Ni$_5$Fe$_4$, (100)-cut slab, thickness ≈ 11 Å, indexed as {110} in the underlying cubic cell, Ru substituted for the outermost Fe; HISS; total magnetic moment per atom 1.76 μB/atom
hexagonal Ni$_5$Co(11$\bar{2}$0) surface [P$\bar{6}$m2], 6.1 Å thick layer; hybrid DFT (HSE06) (remark: doubtful: the run may have ended in a false, metastable or unconverged electronic or spin state); total magnetic moment per atom 1.04 μB/atom
tetragonal FeHfGe(100) surface [P4/nmm], 9.6 Å thick layer; vdW-DF-cx; total magnetic moment per atom 0.18 μB/atom
trigonal Co$_3$Ru(10$\bar{1}$0) surface [P$\bar{3}$m1], 11.1 Å thick layer; DFT (PBEsol); total magnetic moment per atom 1.19 μB/atom
YNiO3 [Pnma], (001) surface, 5.1 Å film; DFT (LDA); total magnetic moment per atom 0.20 μB/atom
cubic Rh$_3$Cr [Pm$\bar{3}$m]; DFT (LDA); total magnetic moment per atom 0.27 μB/atom
hexagonal Ga$_2$Gd(11$\bar{2}$0) surface [P6/mmm], 8.4 Å thick layer; HSE12s; total magnetic moment per atom 2.53 μB/atom
monoclinic Pb$_3$Sn$_5$Ca$_4$Eu$_2$ [C2]; DFT (r2SCAN); total magnetic moment per atom 1.00 μB/atom
Mg3MnO4 [I4/mmm], (100) surface, 6.4 Å film; DFT (r2SCAN) (remark: not the ground state); total magnetic moment per atom 0.62 μB/atom
monoclinic Mn$_2$Zn$_2$Sn$_2$AgCuSe$_8$ [C2]; DFT (r2SCAN); total magnetic moment per atom 0.53 μB/atom
VTeI [P21/m], sheet, 2 layers; HSE06+D3; total magnetic moment per atom 0.67 μB/atom
Mn2BrI5 [Amm2]; rev-vdW-DF2; total magnetic moment per atom 1.00 μB/atom
monoclinic Ni$_4$Co$_3$Fe$_2$(100) surface [C2/m], 10.0 Å thick layer; DFT (PBEsol); total magnetic moment per atom 1.45 μB/atom
tetragonal CoUAs$_2$ [P4/nmm]; DFT (r2SCAN); total magnetic moment per atom 0.63 μB/atom; vs measured: saturation moment per atom = 0.45 μB
orthorhombic Pt$_3$Fe$_2$ [Fdd2]; mBEEF; total magnetic moment per atom 1.55 μB/atom
tetragonal Ga$_3$CuGd(100) surface [I4mm], 4.1 Å thick layer; HSE12; total magnetic moment per atom 1.43 μB/atom
tetragonal FeMoTi$_2$(110) surface [P4/mmm], 6.4 Å thick layer; DFT (r2SCAN) (remark: doubtful); total magnetic moment per atom 0.30 μB/atom
rhombohedral AuMn$_2$N(11$\bar{2}$0) surface [R$\bar{3}$m], 7.2 Å thick layer; DFT (PBEsol); total magnetic moment per atom 1.27 μB/atom
CrSnO4 [I-4m2], (100) surface, 3.8 Å film; BEEF-vdW; total magnetic moment per atom 0.33 μB/atom
orthorhombic Al$_8$Co$_2$Fe(001) surface [Immm], 10.6 Å thick layer; DFT (r2SCAN) (remark: not the ground state); total magnetic moment per atom 0.08 μB/atom
trigonal FePdTe$_2$ [P$\bar{3}$m1]; DFT (PBEsol); total magnetic moment per atom 0.14 μB/atom
monoclinic Ni$_7$Fe$_5$(100) surface [C2/m], 5.3 Å thick layer; PBEsol+SOC; total magnetic moment per atom 1.60 μB/atom
orthorhombic Al$_2$Pt$_3$Ni$_3$ [Fmmm]; hybrid DFT (HSE06) (remark: doubtful: the cell isn't fully relaxed); total magnetic moment per atom 0.26 μB/atom
La2FeAlC [P4/mmm]; vdW-DF-C09; total magnetic moment per atom 0.12 μB/atom